Computed values

compound; symmetry; case; method; remark; mean atomic volume [A^3/atom]; lab value
C28H14O6; P2_1/c; under 2 GPa; rVV10; doubtful: the cell isn't fully relaxed; 8.9; C28H14O6 (P21/c) at ambient pressure: volume = 10.24 Å³/atom (diffraction)
AlAsSiS; P3m1; -0.5% biaxial strain in the (0001) plane; rev-vdW-DF2; -; 22.5; -
Ta2AsP; Imm2; Imm2 order with 50% unlike pairs; PET-OMat-S (machine-learned potential); -; 16.7; -
Pd5TlSb; P4/mmm; -; DFT (PBEsol); -; 17.2; -
Au3Cu2; R-3m; -; r2SCAN meta-GGA; -; 15.5; -
Al4CuPt2; R-3m; -; DFT (PBEsol); -; 15.1; -
Sn2MgSrSe4; Cmmm; -; DFT-LDA; -; 24.9; -
AlLaO; P4/nmm; biaxial ε_∥ = -1%, (001) plane; r2SCAN meta-GGA; -; 22.2; -
VBBiO; P4/nmm; -; DFT (PBEsol); -; 14.8; -
C8H8I4; P21/c; +2% uniaxial strain along [010]; rVV10; -; 15.2; -
Zn2KF5; Immm; -; PET-MAD-S 1.6 (machine-learned potential); -; 11.9; -
NdIrP; I41md; -; r2SCAN meta-GGA; -; 19.7; -
TaZrSe2Te2; P-3m1; under 1.5 GPa; rVV10; -; 25.9; -
CuMo2Ti3; P-3m1; -; r2SCAN meta-GGA; -; 15.2; -
indium beta-alumina (Al11InO17); -; biaxial ε_∥ = -1%, (10-10) plane; r2SCAN meta-GGA; -; 10.5; -
NbTi2Sb; Ama2; biaxial ε_∥ = -0.75%, (001) plane; DFT (PBEsol); -; 17.3; -